| formula | space group | case | theory | remark | result | experiment |
|---|---|---|---|---|---|---|
| copper indium gallium oxide (Cu4In3GaO8) | P-3m1 | - | r²SCAN | without LO-TO splitting | top optical phonon 730 cm⁻¹ | - |
| CsRbLi4AsP | Pmm2 | - | GGA-PBEsol | doubtful | mean electronic relative permittivity 6.212; long-wavelength refractive index (mean over directions) 2.492 | - |
| L12 TaRh3 | - | -2.4% [110] uniaxial strain | LDA | - | volume 13.8 Å³ per atom | unstrained TaRh3 (Pm-3m): volume 14.38 Å³/atom (diffraction) |
| Heusler NbCo2Al | Fm-3m | - | RPA@PBEsol | doubtful: it includes the strain energy of another functional's geometry | energy of formation -0.38 eV per atom | - |
| hafnium zirconium nitride (HfZr2N) | Immm | - | HSE | without LO-TO splitting | top optical phonon 571 cm⁻¹ | - |
| RbNa2TeF | P4/mmm | - | GGA-PBEsol | - | bulk modulus 26 GPa | - |
| KAgSiF6 | P312 | - | GGA-PBEsol | - | bulk modulus 26 GPa | - |
| potassium thallium oxide (KTlO2) | P-3m1 | - | GGA-PBEsol | doubtful | mean electronic relative permittivity 4.888; long-wavelength refractive index (mean over directions) 2.211 | - |
| Nb2Ru2CN2 | Imm2 | - | PET-MAD-S 1.6 (machine-learned potential) | - | energy of formation -0.26 eV per atom | - |
| NiAs-type BaO | P63/mmc | - | LDA | - | volume 19.5 Å³ per atom | - |
| intermetallic TiAu2Al | Fm-3m | fixed TiAu2In cell | GGA-PBEsol | - | mean Fermi velocity 3.934 10⁵ m/s | - |
| intermetallic ZrHfZn | I4mm | fixed ZrTiZn cell | N12 | - | lowest optical phonon at the zone centre (negative if imaginary) 149.3 cm⁻¹ | - |
| intermetallic Pd2Ag2Al | I4/mmm | +4.5% shear deformation between [100] and [001] | HSE | - | calculated band gap 0.00 eV | - |
| intermetallic TaZn6Al | P4/mmm | - | MACE-MPA-0 (machine-learned potential) | - | lowest optical phonon at the zone centre (negative if imaginary) 86.48 cm⁻¹ | - |
| barium zirconium palladium oxide (Ba2ZrPdO6) | Fm-3m | - | LC-ωPBE | - | bulk modulus 186 GPa | - |
| nickel aluminum germanide (NiAlGe) | F-43m | 16 GPa | AM05 | - | volume 13.1 Å³ per atom | - |
| GeSi3C3Sn | Cm | - | vdW-DF3-opt1 | - | energy of formation 0.27 eV per atom | - |
| lead cadmium selenide (PbCd4Se5) | Imm2 | +1.8% shear deformation between [100] and [010] | GGA-PBEsol | - | lowest optical phonon at the zone centre (negative if imaginary) 16.88 cm⁻¹ | - |
| β-TaNO | P21/c | -1% biaxial strain in the (001) plane | DD-r²SCANH | - | calculated smallest direct gap 3.483 eV | unstrained TaNO (P21/c): smallest direct gap 2.67 eV (powder, optical) |
| CsKNaAs | P-3m1 | - | MACE-MPA-0 (machine-learned potential) | - | volume 38.3 Å³ per atom | - |
| CaBe3 | P63/mmc | - | mBEEF | doubtful: it includes the strain energy of another functional's geometry | energy of formation 0.26 eV per atom | - |
| titanium niobium nitride (TiNb5N6) | P-62m | - | GGA-PBEsol | - | resistivity at 300 K 24.5 μΩ cm | - |
| sodium silver phosphide (Na2AgP) | Cmcm | - | PET-OMAD-S+D3(BJ) (machine-learned potential) | without LO-TO splitting | top optical phonon 343 cm⁻¹ | - |
| θ-TaN | - | - | HSE12s | - | calculated band gap 0.00 eV | TaN (ε, hexagonal, P-62m): band gap 0 eV (a metal, no gap) |